| compound | symmetry | case | method | remark | result | experiment |
|---|---|---|---|---|---|---|
| bcc In | - | +2% strain along [111], no Poisson relaxation | SevenNet-l3i5 (machine-learned potential) | - | elastic strain energy 1.057 meV per atom; uniaxial stress (+ tensile, − compressive) 0.598 GPa | - |
| Sr2HfSnO6 | I4/m | - | r2SCAN | - | CBM effective mass 0.39 m₀ | - |
| RuNiSi4 | No. 166 | - | PET-OMat-S (machine-learned potential) | - | C44 36.74 GPa | - |
| hexagonal MoSi2 | - | uniaxial strain ∥ [1-100]: +2.4% | TPSS | doubtful: the gap is so narrow that the bands may be crossed or inverted | computed smallest direct gap 0.443 eV | - |
| Ti3V2Ge3 | P63/mcm | - | r2SCAN | - | electronic density of states near the Fermi level (within about 0.4 eV) 0.671 states/eV per atom | - |
| EuRh6Si4 | P-6m2 | - | PBE+U | - | volume 15 Å³ per atom | - |
| CaMgGe | No. 216 | (111) plane strained biaxially by -3% | GW (G₀W₀@PBE) | - | computed smallest direct gap 1.526 eV | - |
| Ge5SiC2 | No. 160 | (0001) plane strained biaxially by -2% | PBEsol | - | electronic density of states near the Fermi level (within about 0.2 eV) 0.169 states/eV per atom | - |
| 10H-ZnS | No. 186 | - | PBE | - | cell length a 3.849 Å; lattice constant c 31.44 Å; density 4.011 g/cm3; mean NN distance 2.357 Å | a = 3.824, c = 31.2 Å (wurtzite 10H); ZnS (phase not stated): density 4100 kg/m³ (Ag-activated scintillator) |
| FeGaO2Br2 | - | nanosheet, fixed FeGaO2Cl2 cell | PBE+U | - | net magnetization 0.0 μ_B/atom | - |
| Ni4GeSi3 | No. 6 | uniaxial strain ∥ [010]: -1% | PBEsol | - | maximum first-shell bond length around germanium 2.715 Å; average lateral strain 0.433 % | - |
| YScGaN3 | No. 8 | - | PBEsol | - | average distance from the Ga site to its 6 nearest neighbors 2.251 Å | - |
| ZrSSe | No. 164 | - | GFN1-xTB (tight binding) | doubtful: it relaxed to a cell whose proportions differ from the given one's by over 8% | computed smallest direct gap 0.383 eV | - |
| Na2SrGeS4 | I-42m | -3% uniaxial strain along [001] | BLYP+D3 | - | computed smallest direct gap 2.616 eV | unstrained Na2SrGeS4 (R3c): optical gap 3.8 eV (at an unstated temperature, from the absorption edge) |
| Li4PtPdF12 | No. 166 | - | PBE | - | heat of formation -1.9 eV atom⁻¹ | - |
| AuIn | No. 164 | - | r2SCAN | - | volume 24 Å³ per atom | - |
| layered LiCoO2 | R-3m | +1.5% uniaxial strain along [0001] | vdW-DF-cx | - | computed energy gap 0.9 eV | - |
| HfTaNb2C4 | Cmmm | - | PBEsol | - | electronic density of states near the Fermi level (within about 0.2 eV) 0.331 states/eV per atom | - |
| HfZrN2 | No. 187 | - | PBEsol | - | density 10.66 g/cm3; mean NN distance 2.261 Å; cell length a 3.144 Å; lattice constant c 5.416 Å; average distance from the Zr site to its 6 nearest neighbors 2.271 Å | - |
| HgB2ZrO6 | No. 148 | - | PBE | - | heat of formation -2.3 eV atom⁻¹ | - |
| SnSi7C8 | P3m1 | +2.4% biaxial strain in the (0001) plane, other dimensions held | r²SCAN+SOC | - | direction-averaged hole mass m_h (harmonic mean) 0.768 m₀ | - |
| Sc2GaAl3N6 | No. 156 | - | PET-OMAD-S+D3(BJ) (machine-learned potential) | - | volume 9 Å³ per atom | - |
| AlBN2 | No. 156 | - | rev-vdW-DF2 | - | computed smallest direct gap 2.801 eV | - |
| Mn5Ga3 | No. 193 | - | AM05 | - | net magnetization 1.7 μ_B/atom | - |
| Ir2ZnGa2 | No. 139 | - | PBE | - | volume 16 Å³ per atom | - |
| InGa3O6 | R3 | +1.5% uniaxial strain along [0001] | GLLB-SC | - | computed energy gap 4.1 eV | (In0.25Ga0.75)2O3 (alloy): band gap 4.55 eV (film) |
| Cd5ZnS3Se3 | No. 156 | - | PBE+D4 | - | CBM effective mass 0.09 m₀ | - |
| SnSiO4 | Pc | +4.5% biaxial strain in the (001) plane, other dimensions held | PBEsol | doubtful | direction-averaged hole mass m_h (harmonic mean) 5.287 m₀ | - |
| NaBaNbBiO6 | F-43m | at 16 GPa | PBE | - | electronic density of states near the Fermi level (within about 0.2 eV) 0.164 states/eV per atom | - |
| brookite TiO2 | - | +1.6% biaxial (010) strain at constant perpendicular cell length | PET-MAD-S 1.6 (machine-learned potential) | - | elastic strain energy 6.767 meV per atom; ⟨σ_∥⟩ (tension positive) 6.103 GPa | - |
| PtS2 | No. 227 | - | PBE | - | volume 21 Å³ per atom | PtS2 (P-3m1): volume 18.26 Å³/atom (diffraction) |
| VS2 | No. 164 | (0001) plane strained biaxially by +1.2% | PBE+D3(BJ) | - | volume 16 Å³ per atom | - |